Simulation summary

- Tl2H2IBr3 in Fmm2: DFT (PBEsol) E_f -0.61 eV/atom
- Ga6P2AsSb3 in P3m1, +2.4% uniaxial strain along [0001]: r2SCAN+SOC mean atomic volume 25.2 Å³ per atom
- Hf4ZnSnC2 in P-6m2: vdW-DF3-opt2 average DOS within approximately ±0.2 eV of the Fermi level 0.461 states/eV per atom
- ordered Hf0.75Ti0.25O2 in C2/m, -2.4% biaxial strain parallel to (001): DFT (PBEsol) mean atomic volume 11.7 Å³ per atom
- Li2CrInO4 in C2/m: DFT (PBEsol) net spin moment 0.00 μ_B/atom
- Zr4Fe2Pt2Bi3Sb in C2: HSE06 hybrid DFT wavenumber of the lowest-lying optical phonon at the Brillouin zone centre (negative if imaginary) 75.52 cm^-1
- Mg2ZnO3 in I4/mmm, -2.4% uniaxial strain along [110]: rigid-ion Morse (force field) strain energy per atom 4.591 meV/atom, longitudinal stress in uniaxial tension (+) or compression (−) -6.844 GPa
- InGaO3 in Pcca: r2SCAN meta-GGA mean atomic volume 12.1 Å³ per atom; vs measured: InGaO3 (P63/mmc): volume 11.42 Å³/atom (diffraction)
- Mg2Mn2S3Te in Pm: PBEsol+DMFT theoretical electronic band gap 2.10 eV
- ordered Si0.1Ge0.9 in Cm: HSE06 hybrid DFT mean atomic volume 22.6 Å³ per atom
- ordered ZnYCuAs1.5P0.5 in Cm: DFT (PBEsol) wavenumber of the lowest-lying optical phonon at the Brillouin zone centre (negative if imaginary) 65.47 cm^-1
- TaNbCo in Fmmm: r2SCAN meta-GGA bulk resistivity at room temperature 50.1 micro-ohm cm
- K2Mg3SnP4 in C222: DFT (PBEsol) effective mass of electrons 0.29 mₑ
- BaSrMgAs2 in Cmc21, at 2 GPa: DFT (PBEsol) (remark: doubtful) static dielectric constant κ 16.3
- Rb2PbZnF6 in Fm-3m: DFT-LDA theoretical lowest direct band-gap energy E_dir 4.556 eV
- LiAlSe2 in I-42d: evGW@r2SCAN theoretical electronic band gap 4.89 eV; vs measured: LiAlSe2 (Pna21): band gap 3.6 eV (powder, optical band gap)
- Cs2SeI4 in I4/mmm, +2.4% biaxial strain parallel to (001): r2SCAN+D3(BJ) static dielectric constant κ 6.7
- CuLuSe2 in P3m1: HSE06 hybrid DFT theoretical electronic band gap 1.61 eV
- ZrAuIn in Cmcm: optB88-vdW average DOS within approximately ±0.2 eV of the Fermi level 0.454 states/eV per atom
- Sc4Sb3S in Cmmm: DFT (PBEsol) E_f -1.19 eV/atom
- ordered SrS0.75Se0.25 in P4/mmm, at 0.5 gigapascals: r2SCAN meta-GGA lattice parameter along the a axis 4.303 angstrom, c-axis lattice parameter 12.16 angstrom, density 3.877 g/cm3, mean NN distance 3.011 angstrom, mean Sr-site bond distance (CN = 6) 3.042 angstrom
- ordered Cs0.5Na0.5AgSe in P-3m1: PET-OMAD-S (machine-learned potential) wavenumber of the lowest-lying optical phonon at the Brillouin zone centre (negative if imaginary) 46.46 cm^-1
- Hg6S5Se in P3m1: DFT (PBEsol) G_VRH 15.45 GPa, VRH-averaged elastic modulus E 42.59 GPa, single-crystal elastic constant C11 80.48 GPa, single-crystal elastic constant C12 51.57 GPa, single-crystal elastic constant C13 42.46 GPa, single-crystal elastic constant C33 91.45 GPa
- AgGa2AsSe2 in I-4m2: r2SCAN meta-GGA mean atomic volume 24.2 Å³ per atom
- Ti2NbAl9 in Fmmm: HSE06 hybrid DFT average DOS within approximately ±0.4 eV of the Fermi level 0.269 states/eV per atom, G_VRH 104.4 GPa, VRH-averaged elastic modulus E 243.7 GPa, frequency of the highest optical mode at Γ in the computed cell 383.5 cm^-1, energy of mixing ΔE_mix (reference states: TiAl3 and NbAl3, both in space group I4/mmm) 0.869 meV/atom, VRH Poisson's ratio 0.167
- NbOsP in F-43m: DFT-LDA theoretical electronic band gap 0.00 eV
- YP5 in P21/m: SG4 theoretical electronic band gap 0.00 eV
- Sr3Ag2Sn2P4 in P-3m1, lattice fixed to that of Sr3Ag2Zn2P4: HSE06 hybrid DFT average DOS within approximately ±0.4 eV of the Fermi level 0.102 states/eV per atom
- beta-cristobalite-type GeO2 in I-42d, +3% biaxial strain parallel to (001): DFT (PBEsol) theoretical electronic band gap 3.60 eV; vs measured: unstrained GeO2 (rutile, P42/mnm): band gap 4.68 eV
- Si3GeSn2 in P3m1: DFT-LDA theoretical lowest direct band-gap energy E_dir 0.161 eV
- BaHfV2O8 in P-3m1: r2SCAN meta-GGA mean atomic volume 16.6 Å³ per atom
- Al3As2Sb in P31m: DFT (PBEsol) vt (polycrystal) 2.938 km/s, elastic-constant Debye temperature TD 333.6 K